Relaxed structures from a DFT study of interstitial Fe in BaTiO3 (R3m)

They can include metastable forms and reference structures, such as a clean host or a free molecule. Learned potentials proposed many of the starting structures, and made any amorphous part.

A periodic cell (Ba12FeO36Ti12, net moment 2 μB), relaxed in DD-RSH-CAM with forces of up to 0.13 eV/Å left:
61
Lattice="-5.6797 6.5584 -4.6628 2.8399 8.198 4.6628 5.6797 6.5584 -4.6628" pbc="T T T"
O -2.791 9.739 -6.897
O -1.314 12.273 -6.894
O 1.436 12.326 -6.876
O 0.01 14.68 -6.918
O 1.335 17.074 -6.93
O 2.842 9.837 -6.838
Ti 0.082 13.124 -5.952
Ti 2.867 8.268 -5.871
Ba -2.538 11.288 -4.86
O -2.827 6.519 -4.566
Ba -0.016 6.558 -4.628
O -4.281 9.002 -4.594
Ba 2.883 11.473 -4.625
O 1.41 13.931 -4.569
O 1.385 18.859 -4.569
O 2.849 6.486 -4.486
O -1.313 8.992 -4.541
O 1.434 9.027 -4.487
O 4.295 9.019 -4.526
O 0.061 11.389 -4.538
O 4.172 13.952 -4.477
O 2.805 16.315 -4.521
Ti 5.763 9.781 -3.582
Ti 2.765 14.746 -3.594
Ti 0.051 9.809 -3.54
Ba -2.79 8.196 -2.343
Ba 2.867 8.165 -2.309
Ba -0.017 13.06 -2.336
O -2.783 13.236 -2.259
Ba 2.888 17.991 -2.325
O 1.426 5.722 -2.177
O -1.346 5.756 -2.202
O 0.025 8.119 -2.188
O -1.428 10.638 -2.234
O 1.414 10.631 -2.176
O 4.156 10.69 -2.171
O 2.759 13.053 -2.16
O 1.379 15.54 -2.227
O -1.366 15.587 -2.247
Ba 5.344 13.301 -2.099
O 4.272 15.648 -2.136
Ti 0.047 6.516 -1.26
Ti 0.002 16.307 -1.283
Ti -2.796 11.427 -1.156
Ti 2.78 11.399 -1.215
Ba -0.006 9.782 0.048
Ba 5.656 9.843 -0.033
O -0.015 4.862 0.108
O 1.432 7.402 0.121
O 4.224 7.396 0.08
O 2.821 9.803 0.139
O -1.359 12.322 0.151
O 1.373 12.297 0.157
O 4.302 12.311 0.169
Ti 2.893 8.137 1.091
Ti 0.005 13.102 1.08
Ti 5.704 13.084 1.09
Fe 1.482 5.683 1.32
Ba 2.851 11.456 2.342
O 1.339 9.073 2.49
Ba 2.827 8.178 4.641

A periodic cell (Ba12FeO36Ti12, charge -2), relaxed in DD-RSH-CAM with forces of up to 0.12 eV/Å left:
61
Lattice="-5.6797 6.5584 -4.6628 2.8399 8.198 4.6628 5.6797 6.5584 -4.6628" pbc="T T T"
Ba 0 9.8 -6.928
O 2.828 9.857 -6.922
O 1.442 12.347 -6.853
O -1.234 12.47 -6.859
Ti 0.115 13.017 -5.742
O 2.832 6.653 -4.715
O 1.48 18.841 -4.706
Ba -0.058 6.548 -4.641
Ba -5.633 6.562 -4.626
O -2.858 6.559 -4.566
O -4.286 9.032 -4.56
O 1.377 9.068 -4.561
O 4.276 9.05 -4.594
Ba 2.858 11.438 -4.61
O 0.007 11.527 -4.594
O 1.414 13.977 -4.565
O 4.244 13.987 -4.574
Ba 0.002 16.325 -4.64
O 2.828 16.408 -4.594
O -1.386 9.05 -4.529
Ba -2.825 11.446 -4.256
Ti 0.022 9.716 -3.462
Ti 2.852 14.743 -3.451
Ti 5.732 9.726 -3.445
Ba 5.687 13.099 -2.481
Ba 0.005 3.25 -2.307
O 1.225 5.924 -2.258
Ba -2.835 8.187 -2.262
Ba 2.863 8.178 -2.294
O -0.039 8.285 -2.282
O 5.701 8.277 -2.296
O 4.201 10.668 -2.279
O 7.044 10.652 -2.292
Ba 0.019 13.078 -2.289
O 2.822 13.08 -2.295
O 4.258 15.622 -2.262
O -1.453 5.793 -2.213
O -1.431 10.706 -2.208
O 1.41 10.664 -2.248
O 1.422 15.532 -2.2
O -1.415 15.563 -2.208
O 0.017 17.803 -2.196
Fe 2.832 4.92 -2.129
Ti 2.85 11.402 -1.24
Ti -0.018 16.283 -1.157
Ti 5.722 16.421 -1.245
Ti -0.086 6.489 -1.129
Ti -2.751 11.421 -1.034
O -0.003 4.977 0.017
Ba 0.036 9.813 0.022
O 2.845 9.857 0.042
O 4.169 12.276 -0.048
O 1.44 7.428 0.103
O 4.242 7.441 0.128
O -1.442 12.311 0.111
O 1.363 12.334 0.111
Ti 5.663 13.132 0.547
Ti 2.872 8.135 1.158
Ti 0.025 13.075 1.174
O 2.836 6.631 2.365
O 1.391 9.107 2.392

A periodic cell (Ba12FeO36Ti12, charge -2, net moment 2 μB), relaxed in DD-RSH-CAM with forces of up to 0.18 eV/Å left:
61
Lattice="-5.6797 6.5584 -4.6628 2.8399 8.198 4.6628 5.6797 6.5584 -4.6628" pbc="T T T"
O -1.2 12.453 -6.994
Ba 0.013 9.806 -6.915
O 2.844 9.803 -6.855
O 1.444 12.312 -6.878
Ti 0.094 12.996 -5.731
O 2.844 6.649 -4.688
O 1.349 13.934 -4.654
Ba -0.008 16.344 -4.664
O 1.454 18.843 -4.719
Ba -5.63 6.553 -4.648
O -2.842 6.645 -4.617
Ba -0.06 6.556 -4.643
O 4.3 9.057 -4.585
Ba 2.856 11.434 -4.606
O -0.009 11.526 -4.609
O 4.258 13.979 -4.588
O 2.809 16.476 -4.626
O -1.371 9.078 -4.533
O 1.368 9.065 -4.532
Ba -2.836 11.413 -4.164
Ti 0.026 9.704 -3.451
Ti 2.842 14.735 -3.464
Ti -2.807 4.915 -3.447
Ti 5.709 9.71 -3.448
Ba 5.684 13.088 -2.417
O 1.222 5.911 -2.346
Ba -2.841 8.178 -2.263
Ba 2.864 8.199 -2.325
O -0.035 8.296 -2.257
O 5.701 8.283 -2.323
O 4.19 10.655 -2.275
O 7.039 10.66 -2.289
Ba 0.008 13.086 -2.271
O 0.038 17.832 -2.281
O -1.409 5.813 -2.193
O -1.451 10.705 -2.195
O 1.41 10.659 -2.244
O 2.815 13.022 -2.237
O 1.416 15.541 -2.227
O -1.381 15.578 -2.237
O 4.313 15.634 -2.219
Fe 2.846 4.964 -1.853
Ti 5.723 16.387 -1.268
Ti 2.825 11.458 -1.229
Ti -0.023 16.294 -1.199
Ti -0.065 6.477 -1.128
Ti -2.763 11.427 -0.987
O 0.004 5.012 0.019
Ba 0.035 9.835 0.024
O -1.501 12.28 0.042
O 4.191 12.254 -0.027
O 1.386 2.51 0.074
O 1.458 7.42 0.088
O 4.22 7.402 0.076
O 2.844 9.811 0.08
O 1.394 12.294 0.073
Ti 5.662 13.142 0.672
Ti 2.857 8.131 1.1
Ba 2.845 11.444 2.334
O 2.832 6.652 2.359
O 1.399 9.082 2.397

A periodic cell (Ba12FeO36Ti12, charge -2, net moment 2 μB), relaxed in DD-RSH-CAM with forces of up to 0.14 eV/Å left:
61
Lattice="-5.6797 6.5584 -4.6628 2.8399 8.198 4.6628 5.6797 6.5584 -4.6628" pbc="T T T"
Ba 0.001 9.828 -6.98
O -2.867 9.722 -6.871
O -1.424 12.279 -6.922
O 1.37 12.276 -6.922
O -0.02 14.678 -6.873
O 1.409 17.197 -6.904
Ti 0.063 13.077 -5.882
Ti -2.782 8.219 -5.8
Ti 2.766 8.214 -5.786
Ba 0.004 6.569 -4.656
O 2.868 6.668 -4.699
O 1.505 9.026 -4.681
Ba 2.843 11.49 -4.68
O -1.512 8.945 -4.633
O 4.315 9.072 -4.564
O -0.035 11.439 -4.614
O 1.365 13.815 -4.642
O 2.834 16.368 -4.607
O 1.498 18.814 -4.617
O -2.866 6.49 -4.532
Ba 0.028 16.032 -4.399
Ti 5.687 9.854 -3.605
Ti -0.012 9.874 -3.492
Ti 2.841 14.768 -3.511
Ti 2.844 4.934 -3.442
Ba 5.685 13.459 -2.564
O -2.793 3.335 -2.287
O -1.368 5.772 -2.272
Ba -2.856 8.194 -2.307
O 0.02 8.192 -2.297
Ba 2.869 8.19 -2.303
Ba -0.045 13.077 -2.306
O 2.874 13.088 -2.252
O 4.322 15.674 -2.278
O 1.366 5.791 -2.225
O -1.496 10.686 -2.217
O 1.512 10.705 -2.207
O 4.256 10.68 -2.231
O -2.878 13.062 -2.249
O -1.434 15.523 -2.232
O 1.357 15.532 -2.189
Ti -0.046 6.609 -1.283
Ti -2.892 11.473 -1.201
Ti 2.866 11.509 -1.233
Fe 5.688 11.512 -1.083
O -1.358 7.36 -0.051
Ba 2.843 4.957 0.02
Ba -0.002 9.876 -0.005
Ba 8.501 14.745 -0.019
O 1.365 2.458 0.118
O 0.02 4.873 0.108
O 1.47 7.448 0.055
O 4.201 7.36 0.119
O 2.898 9.813 0.09
O -1.368 12.297 0.087
O 1.409 12.325 0.067
O 4.253 12.326 0.068
Ti 2.831 8.258 1.135
Ti 0 13.065 1.092
O 1.462 9.066 2.344
Ba 2.841 11.462 2.327

A periodic cell (Ba12FeO36Ti12, charge +2, net moment 4 μB), relaxed in DD-RSH-CAM with forces of up to 0.11 eV/Å left:
61
Lattice="-5.6797 6.5584 -4.6628 2.8399 8.198 4.6628 5.6797 6.5584 -4.6628" pbc="T T T"
O 2.846 9.829 -6.914
O -1.422 12.248 -6.936
O 1.386 12.247 -6.936
O 1.389 17.24 -6.853
O -2.852 9.718 -6.841
O -0.014 14.606 -6.845
Ti 0.011 13.022 -5.982
Ba 2.85 11.489 -4.678
O 4.216 13.968 -4.656
O -1.39 8.996 -4.561
O 1.397 9.039 -4.599
O 4.283 9.06 -4.568
O -0.016 11.389 -4.585
O 1.48 13.851 -4.554
O -2.852 6.472 -4.529
O 2.846 6.523 -4.537
O -4.3 9.023 -4.536
O -1.498 13.863 -4.539
O 2.796 16.293 -4.547
Ba -0.007 15.891 -4.35
Ti -0.004 9.806 -3.668
Ti 5.671 9.872 -3.665
Ti 2.838 14.745 -3.625
Ti 2.829 5.065 -3.518
Ba 5.675 13.545 -2.66
Ba 2.791 17.994 -2.39
O -1.377 5.744 -2.286
O 1.411 5.737 -2.288
O 0.009 8.14 -2.277
Ba -2.875 8.216 -2.337
Ba 2.864 8.249 -2.333
Ba -0.013 13.061 -2.327
O 4.298 15.647 -2.255
O -1.489 10.675 -2.24
O 1.479 10.678 -2.242
O 4.285 10.683 -2.197
O -2.878 13.061 -2.232
O 2.868 13.063 -2.242
O -1.39 15.544 -2.181
O 1.385 15.531 -2.202
Ti -0.028 6.573 -1.365
Ti -2.773 11.533 -1.267
Ti 2.751 11.534 -1.261
Ti 5.672 16.505 -1.289
Ti -0.009 16.401 -1.214
Fe 5.673 11.486 -1.083
Ba -0.006 9.877 -0.071
Ba 2.846 14.758 -0.06
Ba 2.826 4.912 -0.008
O 1.468 7.426 0.025
O 1.407 12.285 0.045
O 0.01 4.876 0.072
O 2.878 9.756 0.113
O -1.412 12.28 0.055
O 4.322 12.3 0.08
O 7.029 12.29 0.078
Ti 2.822 8.194 1.034
Ti -0.018 13.132 1.06
Ba 2.869 11.459 2.278
O 1.379 9.091 2.421
Ba 2.821 8.215 4.62

A periodic cell (Ba12FeO36Ti12, charge +2, net moment 4 μB), relaxed in HSE06 with forces of up to 0.15 eV/Å left:
61
Lattice="-5.6797 6.5584 -4.6628 2.8399 8.198 4.6628 5.6797 6.5584 -4.6628" pbc="T T T"
Ba -0.07 9.858 -6.956
O -2.865 9.79 -6.905
O -1.301 12.271 -6.855
O 0.085 14.699 -6.875
O 2.798 9.811 -6.814
O 1.464 12.324 -6.826
Ti 0.117 13.073 -5.897
Ba -2.783 11.47 -4.689
O 2.821 6.438 -4.57
Ba -0.011 6.562 -4.646
O -4.26 9.08 -4.564
O 4.366 9.065 -4.572
Ba 2.867 11.449 -4.633
O -2.869 6.597 -4.532
O -1.359 9.041 -4.537
O 1.422 9.014 -4.49
O 0.041 11.425 -4.513
O 1.387 13.915 -4.509
O 4.14 14.007 -4.496
O 2.689 16.374 -4.53
Ti 0.042 9.807 -3.607
Ti 5.768 9.852 -3.627
Ti 2.756 14.713 -3.57
Ba 3.239 7.961 -2.599
Ba 5.651 13.183 -2.367
Ba -2.79 8.228 -2.3
O 7.069 10.71 -2.262
Ba -0.006 13.052 -2.275
O 1.386 5.737 -2.241
O -1.376 5.789 -2.204
O 0.032 8.208 -2.155
O 4.196 10.697 -2.226
O 2.792 13.072 -2.197
O -1.441 15.579 -2.229
O 1.331 15.577 -2.187
O 4.228 15.618 -2.16
O 1.402 10.623 -2.137
O -1.548 10.727 -2.146
Ti -2.954 11.478 -1.275
Ti -0.008 16.379 -1.262
Ti 0.037 6.43 -1.247
Ti 2.918 11.505 -1.243
Ti 5.651 16.397 -1.245
Fe 1.42 9.003 -1.043
Ba 5.651 9.793 -0.016
Ba -2.833 14.743 -0.009
O 0.02 4.935 0.077
O 1.435 7.412 0.084
O 2.791 9.788 0.099
O 4.237 12.264 0.092
O 7.019 12.285 0.086
O 4.202 7.394 0.155
O -1.461 12.439 0.17
O 1.316 12.359 0.159
Ba -0.465 10.105 0.313
Ti 5.646 13.023 1.039
Ti -0.012 13.209 1.084
Ti 2.93 8.115 1.19
Ba 2.776 11.43 2.303
O 2.775 6.575 2.417
O 1.324 9.054 2.46

A periodic cell (Ba12FeO36Ti12, charge +1, net moment 3 μB), relaxed in HSE06 with forces of up to 0.15 eV/Å left:
61
Lattice="-5.6797 6.5584 -4.6628 2.8399 8.198 4.6628 5.6797 6.5584 -4.6628" pbc="T T T"
O 2.86 9.835 -6.959
O -2.786 9.8 -6.853
O -1.442 12.292 -6.869
O 1.308 12.364 -6.852
Ti -0.075 13.067 -5.91
Ba 2.817 11.53 -4.72
O 2.928 6.511 -4.586
Ba -5.618 6.599 -4.643
O 1.37 9.068 -4.601
O 4.23 9.06 -4.616
Ba -2.849 11.439 -4.639
O -0.047 11.457 -4.563
O 4.208 13.976 -4.607
O -2.766 6.602 -4.49
O -1.422 8.965 -4.48
O 1.429 13.984 -4.519
O 2.828 16.373 -4.516
O 1.455 18.893 -4.511
Ti 0.077 9.841 -3.594
Ti 5.582 9.869 -3.633
Ti 2.849 14.76 -3.612
Fe -1.309 7.325 -3.257
Ba 2.822 8.158 -2.362
Ba 5.724 13.106 -2.368
O -1.469 5.678 -2.28
O 1.388 5.763 -2.258
O 0.027 8.295 -2.272
O 4.203 10.648 -2.261
O 1.435 10.67 -2.281
O 2.871 13.021 -2.289
Ba 0.013 13.133 -2.337
O 4.388 15.61 -2.292
Ba 2.876 18.024 -2.335
O 5.545 8.173 -2.2
O -1.511 10.746 -2.196
O 7.075 10.803 -2.176
O -2.847 13.168 -2.209
O -1.332 15.608 -2.195
O 1.448 15.587 -2.195
Ba -3.304 8.477 -2.081
Ti 2.843 11.386 -1.306
Ti -2.822 11.59 -1.251
Ti 0.074 16.365 -1.259
Ti 5.793 16.427 -1.316
Ti 0.062 6.529 -1.185
Ba 3.225 14.549 -0.319
Ba -0.021 9.828 -0.049
Ba 5.642 9.864 0.041
O -0.048 4.895 0.103
O 1.471 7.416 0.124
O 4.211 7.398 0.134
O 2.853 9.832 0.07
O 1.398 12.317 0.053
O 4.378 12.28 0.093
O -1.379 12.367 0.098
O 1.312 2.528 0.16
Ti 2.852 8.195 1.054
Ti 0.072 13.04 1.066
Ti 5.773 13.097 1.086
Ba 2.918 11.502 2.299
O 1.448 9.093 2.412

A periodic cell (Ba12FeO36Ti12, charge -2, net moment 6 μB), relaxed in HSE06 with forces of up to 0.19 eV/Å left:
61
Lattice="-5.6797 6.5584 -4.6628 2.8399 8.198 4.6628 5.6797 6.5584 -4.6628" pbc="T T T"
Ba 0.007 9.83 -6.978
O -2.862 9.74 -6.877
O -1.436 12.275 -6.931
O 1.374 12.279 -6.929
O -0.02 14.688 -6.883
O 1.446 17.176 -6.927
Ti 0.063 13.09 -5.874
Ti -2.771 8.225 -5.793
Ti 2.761 8.203 -5.765
O 2.867 6.654 -4.686
O 1.493 9.029 -4.666
Ba 2.849 11.483 -4.671
Ba 0.008 6.561 -4.646
O -1.496 8.958 -4.627
O 4.311 9.057 -4.579
O -0.035 11.435 -4.611
O 1.374 13.819 -4.641
O -1.467 13.915 -4.561
O 2.846 16.353 -4.597
O 1.521 18.819 -4.598
O -2.863 6.506 -4.543
Ba 0.032 16.043 -4.395
Ti 5.688 9.838 -3.61
Ti -0.014 9.881 -3.488
Ti 2.846 14.772 -3.506
Ti 2.845 4.943 -3.412
Ba 5.679 13.448 -2.564
O -2.793 3.34 -2.292
O -1.373 5.766 -2.281
Ba -2.852 8.203 -2.304
O 0.022 8.202 -2.299
Ba 2.869 8.194 -2.294
O 4.211 10.655 -2.26
O -2.867 13.058 -2.251
Ba -0.044 13.092 -2.303
O 2.862 13.094 -2.261
O 4.314 15.665 -2.276
O 1.379 5.789 -2.225
O -1.467 10.68 -2.224
O 1.475 10.7 -2.216
O -1.439 15.524 -2.244
O 1.371 15.529 -2.193
Ti -0.043 6.608 -1.277
Ti -2.851 11.479 -1.203
Ti 2.821 11.51 -1.238
Fe 5.671 11.513 -1.093
Ba 2.839 4.959 0.029
O -1.371 7.358 -0.048
Ba -0.009 9.875 0.008
Ba 8.504 14.742 -0.014
O 1.368 2.451 0.106
O 0.017 4.873 0.103
O 1.463 7.44 0.05
O 2.886 9.821 0.079
O -1.373 12.295 0.078
O 1.41 12.32 0.056
O 4.229 12.345 0.1
Ti 2.836 8.267 1.134
Ti -0.003 13.066 1.104
O 1.466 9.057 2.336
Ba 2.845 11.466 2.331

A periodic cell (Ba12FeO36Ti12, charge +3, net moment 3 μB), relaxed in HSE06:
61
Lattice="-5.6797 6.5584 -4.6628 2.8399 8.198 4.6628 5.6797 6.5584 -4.6628" pbc="T T T"
Ba -0.021 9.854 -6.993
O -2.828 9.772 -6.931
O -1.308 12.243 -6.927
O 1.461 12.322 -6.863
O 0.109 14.706 -6.94
O 2.826 9.809 -6.847
Ti 0.135 13.068 -5.931
Ba 2.903 11.439 -4.675
Ba -2.759 11.465 -4.717
Ba 0.003 16.344 -4.709
O -2.85 6.587 -4.584
O -1.351 9.011 -4.58
O -4.242 9.071 -4.607
O 4.393 9.061 -4.613
O 1.404 13.916 -4.567
O 2.708 16.391 -4.596
O 1.433 9.012 -4.53
O 0.068 11.423 -4.547
O 4.152 14.004 -4.534
Ti 0.065 9.802 -3.654
Ti 5.798 9.808 -3.647
Ti 2.778 14.691 -3.608
Ba 3.261 7.959 -2.636
Ba 5.683 13.178 -2.4
O 1.405 5.733 -2.276
O -1.353 5.814 -2.255
Ba -2.769 8.207 -2.332
O 4.218 10.693 -2.265
O 7.094 10.698 -2.301
Ba 0.025 13.04 -2.304
O 2.792 13.053 -2.258
O -1.526 10.719 -2.204
O 1.354 15.571 -2.232
O 4.249 15.606 -2.198
O 0.131 8.274 -2.133
O 1.407 10.509 -2.123
Ti 0.067 6.386 -1.26
Ti -2.927 11.421 -1.302
Ti 0.068 16.395 -1.279
Ti 5.688 16.388 -1.289
Ti 2.992 11.52 -1.248
Fe 1.432 9.007 -1.086
Ba -2.789 14.728 -0.051
O 0.062 4.958 0.033
O 1.424 7.523 -0.045
O 2.707 9.758 -0.034
O 4.247 12.229 0.045
O 7.041 12.283 0.04
Ba 2.874 14.739 -0.02
O 4.216 7.388 0.093
O -1.435 12.432 0.118
O 1.341 12.356 0.116
O 5.691 14.622 0.055
Ba -0.451 10.104 0.294
Ti 5.729 13.036 1.022
Ti 0.022 13.204 1.035
Ti 2.999 8.095 1.213
O 2.783 6.579 2.329
O 4.241 9.01 2.343
Ba 2.81 11.423 2.273
O 1.35 9.05 2.415

A periodic cell (Ba12FeO36Ti12, charge +2, net moment 2 μB), relaxed in DD-RSH-CAM with forces of up to 0.10 eV/Å left:
61
Lattice="-5.6797 6.5584 -4.6628 2.8399 8.198 4.6628 5.6797 6.5584 -4.6628" pbc="T T T"
Ba -0.071 9.858 -6.951
O -2.859 9.781 -6.902
O 0.092 14.687 -6.873
O 2.795 9.805 -6.814
O -1.28 12.274 -6.843
O 1.472 12.327 -6.823
Ti 0.13 13.072 -5.893
Ba -0.014 6.553 -4.658
Ba -2.761 11.463 -4.693
O 2.822 6.423 -4.567
O -4.257 9.084 -4.567
O 4.379 9.072 -4.568
Ba 2.882 11.456 -4.642
O -2.876 6.598 -4.536
O -1.335 9.035 -4.514
O 1.437 9.006 -4.495
O 0.065 11.411 -4.493
O 1.384 13.919 -4.511
O 4.122 14.013 -4.482
O 2.678 16.37 -4.528
Ti 0.074 9.788 -3.594
Ti 5.778 9.863 -3.635
Ti 2.74 14.72 -3.572
Ba 3.243 7.959 -2.605
Ba 5.632 13.187 -2.374
Ba -2.783 8.237 -2.301
O 7.063 10.712 -2.267
Ba -0.014 13.045 -2.276
O 1.395 5.736 -2.242
O -1.357 5.821 -2.207
O 4.191 10.695 -2.224
O 2.77 13.046 -2.197
O -1.448 15.582 -2.238
O 1.32 15.574 -2.186
O 4.229 15.623 -2.159
O 0.089 8.233 -2.115
O 1.405 10.562 -2.098
O -1.571 10.743 -2.136
Ti 0.064 6.447 -1.253
Ti -2.976 11.497 -1.289
Ti -0.022 16.373 -1.272
Ti 5.647 16.398 -1.252
Ti 2.908 11.48 -1.244
Fe 1.438 8.998 -1.022
Ba 5.649 9.788 -0.024
Ba -2.835 14.744 -0.015
O 0.036 4.94 0.071
O 1.435 7.449 0.059
O 2.763 9.775 0.078
O 4.235 12.251 0.091
O 7.01 12.281 0.083
O 4.191 7.399 0.162
O -1.462 12.449 0.172
O 1.301 12.369 0.171
Ba -0.483 10.113 0.299
Ti 5.639 13.011 1.03
Ti -0.023 13.219 1.082
Ti 2.912 8.124 1.171
Ba 2.768 11.437 2.302
O 2.755 6.582 2.402
O 1.316 9.058 2.464

A periodic cell (Ba12FeO36Ti12, charge +2, net moment 4 μB), relaxed in DD-RSH-CAM with forces of up to 0.10 eV/Å left:
61
Lattice="-5.6797 6.5584 -4.6628 2.8399 8.198 4.6628 5.6797 6.5584 -4.6628" pbc="T T T"
Ba -0.07 9.862 -6.958
O -2.861 9.782 -6.905
O 0.093 14.687 -6.871
O 2.797 9.803 -6.808
O -1.282 12.275 -6.845
O 1.471 12.327 -6.824
Ti 0.131 13.074 -5.893
Ba -0.014 6.564 -4.652
Ba -2.774 11.475 -4.694
O 2.822 6.425 -4.56
O 4.377 9.068 -4.562
Ba 2.874 11.45 -4.635
O -2.871 6.597 -4.534
O -1.349 9.046 -4.534
O 1.428 9.011 -4.496
O 0.053 11.415 -4.51
O 1.388 13.915 -4.512
O -1.476 13.95 -4.489
O 4.123 14.011 -4.487
O 2.678 16.369 -4.527
Ti 0.056 9.8 -3.613
Ti 5.776 9.867 -3.635
Ti 2.744 14.717 -3.573
Ba 3.25 7.954 -2.597
Ba 5.645 13.192 -2.377
Ba -2.783 8.235 -2.304
O 7.065 10.711 -2.268
Ba -0.004 13.042 -2.275
O 1.386 5.725 -2.244
O -1.37 5.795 -2.205
O 0.035 8.194 -2.159
O 4.196 10.707 -2.225
O 2.787 13.07 -2.197
O -1.441 15.573 -2.227
O 1.321 15.577 -2.187
O 4.229 15.623 -2.157
O 1.411 10.626 -2.14
O -1.568 10.739 -2.137
Ti 0.046 6.425 -1.258
Ti -2.974 11.491 -1.285
Ti -0.016 16.377 -1.268
Ti 2.919 11.508 -1.249
Ti 5.647 16.397 -1.246
Fe 1.422 9.002 -1.043
Ba 5.645 9.789 -0.022
Ba -2.831 14.74 -0.01
O 1.419 2.525 0.096
O 0.026 4.935 0.069
O 1.443 7.405 0.089
O 2.799 9.783 0.106
O 4.235 12.26 0.085
O 7.009 12.282 0.083
O -1.458 12.449 0.175
O 1.306 12.371 0.168
Ba -0.489 10.121 0.317
Ti 5.636 13.011 1.03
Ti -0.017 13.22 1.084
Ti 2.93 8.114 1.191
Ba 2.77 11.425 2.298
O 2.769 6.577 2.418
O 1.318 9.054 2.475

A periodic cell (Ba12FeO36Ti12, charge +1, net moment 1 μB), relaxed in DD-RSH-CAM:
61
Lattice="-5.6797 6.5584 -4.6628 2.8399 8.198 4.6628 5.6797 6.5584 -4.6628" pbc="T T T"
O -2.779 9.785 -6.858
O -1.435 12.29 -6.861
O 1.301 12.371 -6.833
Ti -0.084 13.073 -5.905
Ba 2.823 11.549 -4.729
O 2.934 6.5 -4.57
Ba -5.616 6.6 -4.635
O 4.232 9.045 -4.608
O 1.38 9.08 -4.598
Ba -2.854 11.434 -4.629
O 4.209 13.975 -4.571
O -2.763 6.591 -4.518
O -1.421 8.973 -4.503
O -0.051 11.44 -4.55
O 1.447 13.987 -4.498
O 2.838 16.36 -4.494
O 1.463 18.895 -4.5
Ti 0.089 9.835 -3.589
Ti 5.582 9.857 -3.632
Ti 2.853 14.761 -3.584
Fe -1.424 7.391 -3.438
O -1.476 5.802 -2.386
Ba 2.823 8.149 -2.363
O -0.092 8.238 -2.374
Ba 5.722 13.106 -2.361
O -2.786 3.296 -2.285
O 1.419 5.741 -2.26
O 1.433 10.633 -2.272
O 4.196 10.639 -2.261
O 2.867 13.009 -2.252
Ba 0.012 13.123 -2.344
O 4.391 15.618 -2.254
Ba 2.888 18.031 -2.334
O 5.556 8.166 -2.184
O -1.519 10.755 -2.179
O 7.091 10.796 -2.157
O -2.848 13.169 -2.202
O -1.327 15.617 -2.209
O 1.451 15.581 -2.191
Ba -3.268 8.462 -2.047
Ti 2.839 11.381 -1.308
Ti 0.072 16.373 -1.289
Ti 5.798 16.439 -1.317
Ti 0.064 6.522 -1.174
Ti -2.831 11.601 -1.241
Ba 3.236 14.545 -0.26
Ba -0.037 9.815 -0.058
Ba 5.643 9.872 0.024
O -0.058 4.867 0.104
O 1.481 7.436 0.121
O 4.211 7.396 0.137
O 2.855 9.829 0.07
O 1.399 12.297 0.051
O 4.393 12.282 0.102
O -1.362 12.377 0.107
O 1.314 2.517 0.175
Ti 2.848 8.201 1.052
Ti 0.091 13.033 1.065
Ti 5.768 13.111 1.103
Ba 2.927 11.502 2.293
O 1.447 9.101 2.415

A periodic cell (Ba12FeO36Ti12, charge +1, net moment 3 μB), relaxed in DD-RSH-CAM:
61
Lattice="-5.6797 6.5584 -4.6628 2.8399 8.198 4.6628 5.6797 6.5584 -4.6628" pbc="T T T"
O -2.783 9.786 -6.863
O -1.441 12.285 -6.86
O 1.293 12.374 -6.836
Ti -0.09 13.068 -5.903
Ba 2.82 11.548 -4.732
O 2.936 6.503 -4.571
Ba -5.613 6.601 -4.637
O 1.377 9.082 -4.603
O 4.225 9.053 -4.617
Ba -2.85 11.426 -4.626
O -0.046 11.452 -4.552
O 4.209 13.974 -4.584
O -2.784 6.579 -4.535
O -1.42 8.992 -4.516
O 1.445 13.988 -4.503
O 2.838 16.357 -4.495
O 1.465 18.897 -4.496
Ti 0.099 9.847 -3.593
Ti 5.57 9.861 -3.636
Ti 2.852 14.759 -3.591
Fe -1.389 7.368 -3.375
Ba 2.818 8.15 -2.361
Ba 5.73 13.104 -2.358
O -2.802 3.284 -2.297
O -1.477 5.728 -2.342
O 1.416 5.743 -2.26
O -0.027 8.273 -2.329
O 4.195 10.639 -2.264
O 1.434 10.65 -2.282
O 2.87 13.01 -2.262
Ba 0.014 13.13 -2.343
O 4.395 15.613 -2.265
Ba 2.883 18.024 -2.334
O 5.541 8.164 -2.188
O -1.523 10.759 -2.179
O 7.086 10.812 -2.155
O -2.843 13.176 -2.2
O -1.328 15.623 -2.216
O 1.45 15.582 -2.195
Ba -3.315 8.493 -2.04
Ti 2.839 11.378 -1.314
Ti 0.072 16.371 -1.29
Ti 5.802 16.436 -1.322
Ti 0.075 6.52 -1.159
Ti -2.825 11.61 -1.239
Ba 3.257 14.533 -0.293
Ba -0.033 9.814 -0.061
Ba 5.64 9.876 0.029
O 1.394 12.296 0.047
O -0.057 4.873 0.111
O 1.484 7.428 0.132
O 4.21 7.397 0.138
O 2.854 9.831 0.063
O 4.392 12.281 0.101
O -1.372 12.364 0.106
O 1.303 2.522 0.177
Ti 2.853 8.202 1.055
Ti 0.084 13.017 1.061
Ti 5.774 13.106 1.105
Ba 2.925 11.507 2.292
O 1.451 9.103 2.412
